We ran GGA-PBEsol on MgSiP2 in Pna21 and found that its a is 6.548 Å, its cell length b is 8.052 Å, its c lattice constant is 6.324 Å, its ρ$_{calc}$ is 2.278 g/cm^3, its mean NN distance is 2.311 Å and its shortest Mg nearest-neighbor distance is 2.523 Å. In experiments on MgSiP2 (chalcopyrite, I-42d), the density is 2.296 g/cm³ (X-ray). We ran GGA-PBE on Bi2RuTiO6 in P4/mmm and found that its magnetization M is 0.03 Bohr magnetons per atom. We ran GGA-PBE on Al$_3$NPAs in P3m1, no. 156 and found that its cell volume per atom is 18.0 A^3/atom. When ordered In$_{0.5}$Sc$_{0.5}$N in R3m, no. 160 is calculated with GGA-PBEsol, the ρ$_{calc}$ is 5.283 g/cm^3 and the mean NN distance is 2.101 Å. When rutile (TiO$_2$) is calculated with GFN1-xTB (tight binding), the bulk modulus B is 145 GPa. Measurements on TiO2 (P42/mnm) find a bulk modulus of 215 GPa (rutile). When ScLuAl$_2$O$_6$ in P$\bar{3}$m1, no. 164 is calculated with GGA-PBE, the cell volume per atom is 11.1 A^3/atom. We ran MACE-MPA-0 (machine-learned potential) on PbSn4S5 in I4/mmm (+1% uniaxial strain along [110]) and found that its cell volume per atom is 25.7 A^3/atom. We ran PET-OMat-S (machine-learned potential) on TaBGe$_2$ in P3m1, no. 156 and found that its VRH shear modulus G is 35.14 GPa, its E$_{VRH}$ is 93.72 GPa, its second-order elastic constant C$_{11}$ is 145.9 GPa, its second-order elastic constant C$_{12}$ is 97.21 GPa, its second-order elastic constant C$_{13}$ is 36.46 GPa and its second-order elastic constant C$_{33}$ is 212.0 GPa. We ran HSE06@PBE on ordered KTa$_{0.5}$Nb$_{0.5}$O$_3$ in P4mm, no. 99 (biaxially strained by +1.6% in the (001) plane, cell otherwise fixed) and found that its theoretical band gap E$_g$ is 3.38 eV. In experiments on unstrained KTa0.5Nb0.5O3 (alloy), the band gap is 3.6 eV. We ran HSE06 hybrid DFT on GeSb$_2$Te$_4$ in I$\bar{4}$m2, no. 119 (at 0.5 GPa) and found that its theoretical band gap E$_g$ is 0.00 eV. We ran PBE+D3(BJ) on GeSSe in P3m1, no. 156 and found that its cell volume per atom is 20.7 A^3/atom. We ran GGA-PBEsol on Sr$_2$NbTiO$_6$ in I4/m, no. 87 and found that its ρ$_{calc}$ is 5.545 g/cm^3, its mean NN distance is 2.108 Å, its a is 5.574 Å, its c lattice constant is 7.942 Å and its mean Nb-site bond distance (CN = 6) is 1.997 Å. When RbAlSiO$_4$ in P6$_3$, no. 173 is calculated with MACE-MPA-0 (machine-learned potential), the enthalpy of formation is -2.94 eV/atom. We ran GGA-PBE on PbMg$_2$Se$_3$ in P$\bar{3}$m1, no. 164 and found that its second-order elastic constant C$_{13}$ is 37.01 GPa, its second-order elastic constant C$_{33}$ is 100.8 GPa, its second-order elastic constant C$_{44}$ is 36.94 GPa, its VRH Poisson's ratio is 0.259, its polycrystalline P-wave velocity is 4.142 km/s and its transverse sound velocity v$_t$ of the polycrystalline aggregate is 2.362 km/s. We ran GGA-PBEsol on MgZnSe2 in Cm (-2.4% uniaxial strain along [001]) and found that its d$_{max}$ from Mg to its first coordination shell is 2.566 Å and its average Poisson strain is 0.821 %. When MoGeSi in Cmcm, no. 63 (biaxial ε$_∥$ = +2%, (010) plane) is calculated with GGA-PBE, the a is 4.733 Å, the cell length b is 8.012 Å, the c lattice constant is 4.728 Å, the ρ$_{calc}$ is 7.287 g/cm^3, the mean NN distance is 2.634 Å and the shortest bond length from Mo to its first coordination sphere is 2.665 Å. When GaAs ([111] axis strained uniaxially by -1.5%) is calculated with GFN1-xTB (tight binding) (remark: without LO-TO splitting), the ω$_{max}$(Γ) is 221 cm-1. Measurements on unstrained GaAs (F-43m) find a highest zone-centre phonon of 268.2 cm⁻¹ (far-infrared ellipsometry). When Ni$_4$AgPdSn$_2$ in R3m, no. 160 is calculated with PET-OMat-S (machine-learned potential), the lowest zone-center optical phonon frequency (negative if imaginary) is 28.58 cm-1. We ran WC on In2AlAs2Sb in P3m1 (at 6 GPa) and found that its theoretical band gap E$_g$ is 0.00 eV. We ran LDA (VWN) on HfSeS in P$\bar{3}$m1, no. 164 (biaxially strained by +3% in the (0001) plane, cell otherwise fixed) and found that its direction-averaged hole mass m$_h$ (harmonic mean) is 0.261 m_0. When MnTiO$_2$Br$_2$ in Pmm2, no. 25 is calculated with PBE+D2, the magnetization M is 0.83 Bohr magnetons per atom. We ran LAK on BaSrZr2O6 in Pmm2 (+0.75% biaxial strain in the (001) plane) and found that its CBM effective mass is 0.55 m_0. We ran PET-OMAD-S (machine-learned potential) on KMgAs in P4/nmm, no. 129 (biaxial ε$_∥$ = +1.5%, (100) plane) (remark: without LO-TO splitting) and found that its ω$_{max}$(Γ) is 288 cm-1. We ran GGA-PBEsol on TiCoIr in Imma, no. 74 (constrained to the WCoIr lattice) and found that its mean NN distance is 2.509 Å and its mean Ti-site bond distance (CN = 16) is 2.877 Å. When layered LiMoO$_2$ in R$\bar{3}$m, no. 166 is calculated with RPBE+SOC, the electronic DOS in a window of about ±0.2 eV centered on the Fermi energy is 0.250 states/eV per atom and the average electron speed at the Fermi level is 6.616 10⁵ m/s. We ran PBE+D3(BJ) on α-BeCl2 in Ibam and found that its lowest zone-center optical phonon frequency (negative if imaginary) is 70.96 cm-1 and its one-third of the trace of the high-frequency dielectric tensor is 2.658. We ran PBE+U on MnAl$_2$Te$_4$ in I$\bar{4}$2m, no. 121 (sheared by +5.4% between the [001] and [100] axes) and found that its maximum atom-resolved spin moment is 4.497 Bohr magnetons. We ran GW (G0W0@PBE) on Tl$_3$SbO$_3$ in R3m, no. 160 and found that its theoretical direct band gap is 2.161 eV. When ordered MgSe$_{0.25}$Te$_{0.75}$ in P3m1, no. 156 is calculated with WC, the CBM effective mass is 0.19 m_0. When ReCuPt$_4$Ga$_2$ in R$\bar{3}$m, no. 166 is calculated with WC (remark: doubtful), the magnetization M is 0.12 Bohr magnetons per atom. We ran SCAN on NaAuAs in P6$_3$/mmc, no. 194 and found that its theoretical band gap E$_g$ is 0.00 eV. When ordered MoS$_{1.5}$Te$_{0.5}$ in Imm2, no. 44 is calculated with PET-MAD-S 1.6+D3(BJ) (machine-learned potential), the cell volume per atom is 19.9 A^3/atom.